Formula; Symmetry; Case; Method; Computed E_g^dir [eV]; experimental value
ordered AlAs0.875Sb0.125; P-4m2; -; DFT (PBEsol); 0.978; -
gold copper titanium sulfide (Au2Cu2TiS4); I-42m; -; mBJ; 1.591; -
potassium lithium tin telluride (K2Li2SnTe4); Fmm2; (001) in-plane biaxial strain of +1.2%; HISS; 2.269; -
AlNaSbH; P63mc; -; DFT (PBEsol); 2.011; -
AuAg3CsRbP2; Cm; -; hybrid DFT (HSE06); 1.593; -
ScSb3Se6; R3m; -; r2SCAN0; 1.394; -
Pt2Cs4S2TeSe; Cm; at 6 gigapascals; DFT (PBEsol); 1.121; -
lanthanum niobium selenide (LaNbSe4); I41/a; -; TM; 0.900; -
La3CuSnSe7; P63; +2.4% biaxial strain in the (0001) plane, other dimensions held; hybrid DFT (HSE06); 2.391; -
2H-WSe2; -; +3% [11-20] uniaxial strain; MS-PBEl; 1.360; unstrained WSe2 (P63/mmc): smallest direct gap 1.62 eV (spectroscopic ellipsometry)
tantalum oxide (Ta2O5); C2/m; (100) plane strained biaxially by +2%, remaining dimensions unchanged; r2SCAN+D3(BJ)-ATM+SOC; 3.647; unstrained Ta2O5 (Amm2): band gap 4.0 eV (powder, diffuse reflectance)
MgCdZnS3; R3m; -1% uniaxial strain along [11-20]; mBEEF; 2.579; -
Rb3KI8; Cm; -; DD-RSH-CAM+SOC; 1.935; -
potassium sodium magnesium phosphide (KNaMg2P2); P4mm; -; CAM-B3LYP; 4.970; -
Sr2LaTaO6; C2/m; on the lattice of Ba2LaTaO6; hybrid DFT (HSE06); 5.278; -
Mg5S2SeTe2; R3m; -; optB86b-vdW; 1.554; -
tetragonal BiOI; P4/nmm; -; PBEsol+D3; 1.623; smallest direct gap 1.94 eV (298 K, optical absorption)
beryllium zinc selenide (BeZnSe2); P-4m2; uniaxial ε_[001] = +2%, ε_⊥ = 0; B1WC; 3.222; -
defect chalcopyrite Ga2ZnS4; -; -; B1WC; 3.436; -
2H-AlCuO2; -; (11-20) in-plane biaxial strain of -3.6%; hybrid DFT (HSE06); 3.842; -
gold aluminum sulfide (AuAlS2); I-42d; -; hybrid DFT (HSE06); 1.903; -
Y2ZnGeO6; R-3; -; r2SCAN+rVV10; 4.554; -
barium magnesium sulfide (BaMg2S3); P-3m1; -; DFT (r2SCAN); 2.474; -
zinc oxide (ZnO); P3m1; -; QSGW; 3.838; ZnO (wurtzite, P63mc): band gap 3.2 eV